DFT results

revPBE gives BiITe (#156) (remark: it relaxed far from the starting structure) an optical permittivity ε<sub>opt</sub> of 6.63. In experiments on it, the electronic permittivity is 19 (in the basal plane). G0W0@r2SCAN, plus r2SCAN's shift by spin-orbit coupling predicts that Cs2Sb (Pnma) (on the r2SCAN+rVV10 structure) has a calculated E<sub>g</sub> (direct) of 1.23 eV. HSE06+D3 predicts that Ba<sub>2</sub>InSe<sub>5</sub>Y (#36) has a calculated E<sub>g</sub> (direct) of 2.06 eV. When it is measured, the band gap is 2.31 eV (powder, diffuse reflectance). AM05 predicts that w-AlN (remark: without LO-TO splitting) has a highest optical phonon frequency at Γ of 715 cm-1. When AlN (F-43m) is measured, the highest zone-centre phonon is 646 cm⁻¹ (film, infrared spectroscopic ellipsometry). G0W0@r2SCAN, plus r2SCAN's shift by spin-orbit coupling predicts that cubic SrF2 (Fm-3m) (on the r2SCAN structure) has a calculated energy gap of 11.1 eV. LAK predicts that AsCu<sub>4</sub>KS<sub>4</sub> (#4) has a lattice parameter a of 6.603 Å, a lattice constant b of 6.566 Å, a cell parameter along the c axis of 9.766 Å and a ∠(a, c) of 103.64 deg. revPBE+D3 gives EuF3 (Pnma) a spin magnetic moment μ<sub>S</sub> on the europium atom of 5.94 μ_B. GGA-PBEsol gives rock-salt CsF (#225) a static relative permittivity of 10. Experiment gives it a static permittivity of 8.08 (NaCl structure, 300 K). optB88-vdW predicts that monoclinic O<sub>2</sub>Zr (#14) has a calculated E<sub>g</sub> (direct) of 3.68 eV. In experiments on it, the smallest direct gap is 5.3 eV (monoclinic, electron energy loss spectroscopy). revPBE predicts that Au<sub>2</sub>Zr (#139) has a spin magnetic moment μ<sub>S</sub> on the zirconium atom of 0.12 μ_B. r2SCAN0 predicts that LaP<sub>12</sub>Ru<sub>4</sub> (#204) has an aggregate shear modulus of 120 GPa, an effective isotropic Young modulus Y of 297 GPa, an effective isotropic Poisson ratio of 0.241, an elastic tensor component C<sub>11</sub> of 341 GPa, an elastic tensor component C<sub>12</sub> of 116 GPa and an elastic tensor component C<sub>13</sub> of 116 GPa. revPBE gives Ni<sub>3</sub>O<sub>6</sub>Te (#146) a spin magnetic moment μ<sub>S</sub> on the nickel atom of 1.51 μ_B. In experiments on it, the ordered moment is 2.03 μB (for Ni, neutron powder diffraction).